According to PET-OMAD-S (machine-learned potential), rock-salt HfN (Fm-3m) has a volume of 11.4 Å³ per atom. As measured, HfN (Fm-3m) has a volume of 11.53 Å³/atom (diffraction).
According to PET-OMAD-S+D3(BJ) (machine-learned potential), tantalum diarsenide (C2/m) (biaxial ε_∥ = +1.6%, (010) plane) has a volume of 17.4 Å³ per atom.
At the MACE-MPA-0+D3(BJ) (machine-learned potential) level, Zn₅PbS₆ (P3m1) shows a volume of 21.3 Å³ per atom.
According to rVV10, MoW₂Te₆ (P3m1) has a volume of 26.7 Å³ per atom.
At the PET-MAD-S 1.6 (machine-learned potential) level, Al₃As₂Sb (Cm) (biaxial ε_∥ = +3%, (001) plane) shows a volume of 25.9 Å³ per atom.
According to vdW-DF-cx, nickel digermanide (Cmce) (biaxial ε_∥ = +2%, (001) plane) has a volume of 15.5 Å³ per atom.
According to r2SCAN+D3(BJ), W5S6Se4 (Cm) (-2.4% biaxial strain in the (001) plane) has a volume of 18.4 Å³ per atom.
According to DFT-PBEsol, fcc silver has a volume of 16.7 Å³ per atom. In the lab, it shows a volume of 17.05 Å³/atom (293 K, diffraction).